Computed values

Q: What does PET-OMat-S (machine-learned potential) give for Y₃Sc₄Te in Cmmm?
A: The minimum optical phonon frequency ω_min at the Γ point (imaginary modes negative) is -79.78 1/cm.

Q: What does TASK give for NiAs-type BaO in P63/mmc (-1.6% biaxial strain in the (11-20) plane)?
A: The median photon energy of the optical transitions is 9.764 eV.

Task: estimate the HSE06+BSE result for AlNaSe₂ in I-42d (+0.8% axial strain in the [110] direction).
Answer: index of refraction at 589 nm (excitons included) 2.447

Task: estimate the DFT (r2SCAN) result for CuLaGe in P-6m2 (lattice parameters set to UCuGe values).
Answer: density of states within about 0.2 eV of the Fermi energy 0.391 states/eV per atom and mean Fermi velocity ⟨vF⟩ 3.293 10⁵ m/s

Task: estimate the hybrid DFT (HSE06) result for Ba2La2O5 in P21/c (-0.75% biaxial strain in the (001) plane).
Answer: calculated lowest direct bandgap 5.380 eV

Q: What does DFT (PBEsol) give for Ag₅Y in C2/m (remark: doubtful: it relaxed to a cell whose proportions differ from the given one's by over 8%; without LO-TO splitting)?
A: The highest-frequency Γ mode without LO–TO splitting is 180 1/cm.

Q: What does hybrid DFT (HSE06) give for VRb₂I₅Br in I4mm?
A: The net spin moment is 0.1 Bohr magnetons per atom.

Task: estimate the DFT (PBEsol) result for lanthanum zirconate in Fd-3m (under 6 GPa pressure).
Answer: atomic volume 14 Å³ per atom
Experiment gives La2Zr2O7 (Fd-3m) at ambient pressure a volume of 14.26 Å³/atom (diffraction).